Simulation summary

crystal  space group  system  functional  remark  result  experiment
Nb2Mo5W  Immm  -  MACE-MPA-0 (machine-learned potential)  -  B_0 295 GPa  -
(001) Cu4MnSe4 surface  I-42m  16.7 Å thick film  optPBE-vdW  doubtful: it includes the strain energy of another functional's geometry  surface formation energy 0.61 J/m²  -
Na2PdH4  I4/mmm  (101) surface, 12.3 Å film  hybrid DFT (HSE06)  -  theoretical E_g^dir 3.735 eV  -
AsBaCaCdP  Cmc2_1  -  BEEF-vdW  doubtful: it includes the strain energy of another functional's geometry  formation energy -0.97 eV per atom  -
NbSSe3W  Pmn2_1  Cl_S, 1 of 4 replaced  r2SCAN+D3(BJ)  -  length of lattice vector a 3.344 Å; b 5.797 Å; cell length c 12.77 Å; mean distance between the dopant and its 3 nearest neighbours 2.517 Å; relative change in mean atomic volume -0.265 %  -
ScTe  Fm-3m  -  rMS-RPBEl  -  cell volume per atom 25.7 Å³/atom  ScTe (P63/mmc): volume 24.71 Å³/atom (293 K, diffraction)
Ca2NbN3  Cmc21  neutral Ca vacancy, 36-atom cell, from the pure elements  DFT (r2SCAN)  -  E_f 7.02 eV  -
Ba6Ge4In3Zn  C2  -  DFT-PBEsol  -  density of states N(E) averaged over approximately E_F ± 0.4 eV 0.572 states/eV per atom; Ba3Zn2Ge2–Ba3In2Ge2 mixing energy (Immm endmembers as reference) 2.914 meV per atom  -
FePd4  I4/m  -  hybrid DFT (HSE06)  -  magnetic moment per atom 0.92 μB/atom  -
GeSc2Te4  I-4  -  DFT-PBEsol  -  polycrystalline shear modulus in the Voigt-Reuss-Hill approximation 4.42 GPa; Young's modulus (Voigt–Reuss–Hill average) 12.35 GPa; second-order elastic constant C11 25.51 GPa; second-order elastic constant C12 18.26 GPa; second-order elastic constant C13 17.07 GPa; second-order elastic constant C33 25.19 GPa  -
(11-20) Cr4V3 surface  R3m  6.1 Å thick film  HISS  -  theoretical energy gap 0.00 eV  -
FSbSrZn  P4/nmm  Zn_i^{×}, 32-atom host supercell, chemical potentials taken from the elemental phases  MACE-MPA-0 (machine-learned potential)  -  E_f 1.83 eV  -
ordered Ta2W0.5Mo0.5  -  slab cut parallel to the (110) plane, roughly 9 angstroms thick  rev-vdW-DF2  -  work function φ 4.93 eV  -
(100) AlCaPt2Si surface  P4/nmm  4.1 Å thick film  DFT-PBEsol  doubtful  work function φ 3.51 eV  -
Ca2PtGe2  C2/m  neutral Ca vacancy (8-fold site), 30-atom cell, from the pure elements  DFT-PBEsol  -  E_f 3.05 eV  -
(001) B3FeMn surface  Cmcm  10.3 Å thick film  hybrid DFT (HSE06)  -  theoretical energy gap 0.00 eV  -
InSc4Se8Tl3  R-3m  -  MACE-MPA-0 (machine-learned potential)  -  B_0 38 GPa  -
YB2C  Pbam  (100) surface, 6.7 Å film  DFT-PBEsol  -  work function φ 3.17 eV  -
(11-20) Cu3Ni surface  R-3m  6.2 Å thick film  DFT-PBEsol  -  surface formation energy 2.17 J/m²  -
InGa2Sn  P4/nmm  -  DFT (LDA)  doubtful  density of states N(E) averaged over approximately E_F ± 0.2 eV 0.513 states/eV per atom  -
Ca2Pd9Zr  P4/mmm  Zr_i^{×}, 24-atom simulation cell  DFT (r2SCAN)  doubtful: the cell, or its vacuum, may be too small for this result  density of states N(E) averaged over approximately E_F ± 0.4 eV 0.385 states/eV per atom  -
Mo2NiTi3  P4/mmm  v_Ni^{×}, 24-atom host supercell, chemical potentials taken from the elemental phases  DFT (r2SCAN)  -  E_f 2.28 eV  -
Bi3Ge2SbTe8  P1  Te_Bi^{×} (site 1 of 3), 28-atom host supercell, chemical potentials taken from the elemental phases  rVV10  -  E_f 1.18 eV  -
Br2F4Rb2Se  I4/mmm  v_Br^{×}, 36-atom host supercell, chemical potentials taken from the elemental phases  DFT (r2SCAN)  -  E_f 1.52 eV  -
MgO6TaV  Cm  -  DFT-PBEsol  -  B_0 113 GPa  -
(100) FePd6Zn5 surface  C2/m  19.6 Å thick film  DFT-PBEsol  -  magnetic moment per atom 0.29 μB/atom  -
BiCa2Na3O6  Fddd  -  hybrid DFT (HSE06)  -  length of lattice vector a 6.708 Å; b 9.634 Å; cell length c 19.96 Å; density ρ 4.676 g/cm3; mean nearest-neighbour (NN) spacing 2.235 Å; minimum nearest-neighbour distance 2.118 Å  a = 6.704, b = 9.625, c = 19.947 Å (294 K, diffraction, on the paper's own axes)
AlCuSSe  Cc  -  MS2  -  electron effective mass m* 0.19 m₀  -
ordered YTe0.5S0.5  R3m  P_Te, 1 of 13 replaced  DFT-PBEsol  -  substitutional energy 0.14 eV  -
Ag2Al9Cu4  C2  -  EAM (force field)  -  B_0 110 GPa  -
(010) ordered Zr0.6Ti0.4N surface  Immm  8.9 Å thick film  DFT (LDA)  -  work function φ 2.80 eV  -
Pt4Si4Zr3  C2/m  Al_Si (next to 6 Pt and 3 Zr), 1 of 12 replaced  DFT (r2SCAN)  -  density of states N(E) averaged over approximately E_F ± 0.4 eV 0.313 states/eV per atom  -